Simulation summary

| crystal | symmetry | system | functional | remark | result | experiment |
|---|---|---|---|---|---|---|
| InAlO3 | #155 | (0001)-plane biaxial strain: +1%, cell clamped out of plane | DFT-PBEsol | - | conduction-band effective mass 0.25 m_0 | - |
| MgHfTiO5 | #38 | uniaxial strain ∥ [001]: -3.6%, transverse dimensions constant | SevenNet-0 (machine-learned potential) | - | elastic strain energy 13.19 meV atom⁻¹; uniaxial stress σ (positive in tension) -9.386 GPa | - |
| Mn2FePt9 | #123 | - | SevenNet-0 (machine-learned potential) | - | heat of formation -0.26 eV/atom | - |
| YScN2 | P2/m | - | DFT-PBE | doubtful: the gap is so narrow that the bands may be crossed or inverted | theoretical band gap 0.07 eV | - |
| alpha-Ti | - | +2.25% uniaxial deformation along [0001] | DFT-PBE | - | volume 17.5 Å3/atom | unstrained Ti (P63/mmc): volume 17.66 Å³/atom (diffraction) |
| ZrWSi4 | P2 | - | DFT-PBEsol | - | density of electronic states g(E) within roughly 0.4 eV on either side of the Fermi level 0.279 states/eV per atom | - |
| CaCu5-type SrCu5 | P6/mmm | -2% biaxial strain in the (0001) plane | PET-OMAD-S (machine-learned potential) | - | lowest Γ-point phonon frequency excluding acoustic modes (imaginary reported as negative) 73.76 cm-1 | - |
| RuGe | #221 | - | DFT-PBE | - | volume 14.0 Å3/atom | - |
| Ti3GeO8 | #65 | biaxially strained by +1.2% in the (010) plane | GFN1-xTB (tight binding) | - | direction-averaged hole mass m_h (harmonic mean) 1.101 m_0; elastic strain energy 3.313 meV atom⁻¹; average in-plane normal stress (+ tensile, − compressive) 4.656 GPa | - |
| ZrTaSiGe | #25 | - | PET-MAD-S 1.6 (machine-learned potential) | - | heat of formation -0.36 eV/atom | - |
| GeBi2Sb2Te7 | #156 | - | GLLB-SC | - | theoretical lowest direct bandgap 0.557 eV | - |
| WTeMo2O12 | #75 | biaxially strained by -0.75% in the (100) plane | B3LYP | - | theoretical band gap 2.22 eV | - |
| AuBiSe2 | P3m1 | - | PBE+D3(BJ) | - | volume 28.8 Å3/atom | - |
| Fe6PtNi | #123 | - | EAM (force field) | doubtful: it relaxed to a cell whose proportions differ from the given one's by over 8%; without LO-TO splitting | highest Γ-point phonon frequency 321 cm-1 | - |
| Ba2ZnTeO6 | Fm-3m | +2% biaxial strain in the (001) plane, other dimensions held | HSE06@PBE | - | theoretical lowest direct bandgap 2.055 eV | - |
| Hf2SSe2Te | #156 | - | rev-vdW-DF2 | - | density of electronic states g(E) within roughly 0.2 eV on either side of the Fermi level 0.350 states/eV per atom | - |